Computed values

According to PW91, Mg2Zn4SSe5 (space group P3m1) (+1.6% biaxial strain in the (0001) plane) has an average volume per atom of 25 A^3/atom.
At the AM05 level, AlB2-type chromium diboride (at 8 GPa) (remark: doubtful) shows an average volume per atom of 7 A^3/atom. In the lab, CrB2 (P6/mmm) at ambient pressure shows a volume of 7.82 Å³/atom (diffraction).
At the PBEsol level, β-PbO2 (space group P42/mnm) shows an average volume per atom of 14 A^3/atom. As measured, it has a volume of 13.87 Å³/atom (diffraction).
According to PET-OMat-S (machine-learned potential), the copper potassium selenide Cu2KSe2 (space group I4/mmm) has an average volume per atom of 22 A^3/atom. In experiments on Cu2KSe2 (Fmmm), the volume is 21.91 Å³/atom (diffraction).
According to PET-OMat-S (machine-learned potential), ordered Sn1.5Si1.5P4 (space group P-6) (at 1 GPa) has an average volume per atom of 25 A^3/atom.
At the PBEsol level, TaNbC2 (space group P-6m2) (at 10 GPa) shows an average volume per atom of 12 A^3/atom.
According to PBEsol, wurtzite BP (space group P63mc) has an average volume per atom of 12 A^3/atom. Experiment gives BP (F-43m) a volume of 11.68 Å³/atom (diffraction).
According to SevenNet-0 (machine-learned potential), AlBiO4 (space group P-421m) has an average volume per atom of 12 A^3/atom.